Calculated properties

1. Hf3 Mo1 N2 in Amm2, no. 38, +2.4% axial strain in the [001] direction: r2SCAN calculated VBM–CBM gap 0.00 eV
2. Fe1 Mo1 Ti2 in P2/m, no. 10: PBEsol net magnetization 0.00 μ_B/atom
3. ZnHgSTe in P4/mmm: PBEsol density of states N(E) averaged over approximately EF ± 0.2 eV 0.324 states/eV per atom, average band velocity magnitude at EF 8.289 10⁵ m/s, shear modulus (VRH average) 28.39 GPa, isotropic Young's modulus in the Voigt–Reuss–Hill (VRH) scheme 75.22 GPa, elastic stiffness c11 102.5 GPa, elastic stiffness c12 57.49 GPa
4. Cr1 N1 in I4/mmm, no. 139, -3% isotropic strain within the (001) plane: r2SCAN net magnetization 0.00 μ_B/atom
5. Fe4GaS8 in F-43m: PET-OMat-S (machine-learned potential) (remark: not the ground state) compression modulus 58 GPa
6. Al1 Ga1 S3 in R32, no. 155: PBEsol electron band mass 0.46 mₑ
7. Hf1 N2 W1 in P-6m2, no. 187, +2.25% shear, axes [0001] and [11-20]: LDA density of states N(E) averaged over approximately EF ± 0.2 eV 0.350 states/eV per atom, average band velocity magnitude at EF 2.791 10⁵ m/s, E_strained − E_unstrained 2.952 meV/atom, shear stress component 3.932 GPa
8. Cu3Au-type InPt3: MACE-MPA-0 (machine-learned potential) shear modulus (VRH average) 59.25 GPa, isotropic Young's modulus in the Voigt–Reuss–Hill (VRH) scheme 160.9 GPa, elastic stiffness c11 243.4 GPa, elastic stiffness c12 161.6 GPa, elastic stiffness c44 75.98 GPa, Voigt-Reuss-Hill Poisson ratio ν_VRH 0.358
9. ordered In0.8Al0.2P in R3m, no. 160: GFN1-xTB (tight binding) frequency of the lowest Γ-point optical mode (negative values denote imaginary frequencies) 34.84 cm^-1
10. As1 Cd2 Cl1 in P3m1, no. 156, biaxially strained by -3.6% in the (0001) plane, cell otherwise fixed: PBE average distance from each atom to its closest neighbor 2.596 Å, shortest Cd–X distance (X in the first shell) 2.531 Å, distance from cadmium to the furthest atom in its first coordination sphere 2.776 Å
11. Fe3 Ni2 in C2/m, no. 12, uniaxial strain ∥ [001]: -2.25%, transverse dimensions constant: PBE net magnetization 1.78 μ_B/atom; vs expt.: unstrained Fe0.6Ni0.4 (alloy, Fm-3m): saturation moment per atom = 1.82 μB
12. Cu2FeSnSe4 in I-42m, +1% biaxial strain in the (001) plane: PBEsol V/N 22.4 A^3/atom
13. Be in P63/mmc, no. 194, at 8 GPa: PBEsol V/N 7.4 A^3/atom; vs expt.: Be (P63/mmc) at ambient pressure: volume = 8.11 Å³/atom (diffraction)
14. Pb3V2O7 in Ccce: PBE+U net magnetization 0.00 μ_B/atom
15. La1 O4 Ta1 in P-4m2, no. 115: AM05 directional harmonic mean hole mass ⟨1/mh*⟩⁻¹ 4.118 mₑ
16. Pt1 Si1 Ti1 in Pnma, no. 62: PBEsol distance from silicon to the furthest atom in its first coordination sphere 2.754 Å
17. ordered GaTe0.25Se0.5S0.25 in P3m1, no. 156, +3% isotropic strain within the (0001) plane: GW (G₀W₀@PBEsol) (remark: doubtful: the gap is so narrow that the bands may be crossed or inverted) calculated VBM–CBM gap 0.12 eV
18. LaLuAl2O6 in R32, -2.4% biaxial strain in the (0001) plane: r2SCAN relative change in the (0001) interplanar spacing 1.212 %
19. Al1 O4 Ru2 in Fd-3m, no. 227: PBEsol net magnetization 0.14 μ_B/atom
20. Mo1 S1 Se1 in P63mc, no. 186, +0.8% isotropic strain within the (0001) plane: rev-vdW-DF2 frequency of the lowest Γ-point optical mode (negative values denote imaginary frequencies) 27.94 cm^-1
21. Ba3 F8 Pb1 in Pm-3m, no. 221: SevenNet-0 (machine-learned potential) E_f -3.50 eV/atom
22. As1 Ga6 N5 in P31m, no. 157, +1.6% isotropic strain within the (0001) plane: PBE electron band mass 0.10 mₑ
23. CaO2 in I4/mmm, on the lattice of SrO2: vdW-DF-cx directional harmonic mean hole mass ⟨1/mh*⟩⁻¹ 2.020 mₑ
24. S2 W1, ultrathin sheet, in-plane εxx = εyy = +1%: PBE average distance from each atom to its closest neighbor 2.427 Å, thickness between the outermost atoms 3.124 Å, shortest S–X distance (X in the first shell) 2.427 Å, distance from sulfur to the furthest atom in its first coordination sphere 2.427 Å